Simulation summary

crystal; symmetry; theory; V/N [Å³/atom]; observed
orthorhombic C2N2Se; No. 64; r²SCAN+rVV10; 20.2; C2N2Se (Pbca): volume = 18.94 Å³/atom (200 K, diffraction)